DFT results

NiKCsF6 (F-43m) by HSE06 hybrid DFT → calculated smallest direct gap 4.360 eV
HgZnAu2Ca3Sr3 (Amm2), biaxially strained by +1.2% in the (001) plane by PET-OMAD-S (machine-learned potential) → energy relative to the unstrained cell 1.282 meV/atom, mean in-plane stress, positive in tension 0.566 GPa
Ni (Fm-3m) by DFT (PBE) → bulk modulus 201 GPa; vs lab value: bulk modulus = 190 GPa (adiabatic)
SrNi2As2 (I4/mmm) by PET-MAD-S 1.6 (machine-learned potential) → volume 18.1 Å³ per atom
PbO (Pmn21), +0.75% biaxial strain in the (010) plane by DFT-LDA (remark: doubtful) → volume 17.7 Å³ per atom; vs lab value: unstrained PbO (P4/nmm): volume = 19.83 Å³/atom (295 K, diffraction)
La2Mn10Ni (I4/mmm) by DFT (PBE) → formation energy 0.26 eV per atom
tungsten disulphide, 2D form, uniaxial strain of +1.5% parallel to the shortest primitive vector by Stillinger-Weber (force field) → energy relative to the unstrained cell 2.386 meV/atom, uniaxial stress, positive in tension 1.788 N/m
diindium pentatelluride (I4/m) by DFT (PBE) → lowest optical phonon at the zone centre (negative if imaginary) 41.11 cm⁻¹, mean electronic relative permittivity 12.96, long-wavelength refractive index (mean over directions) 3.600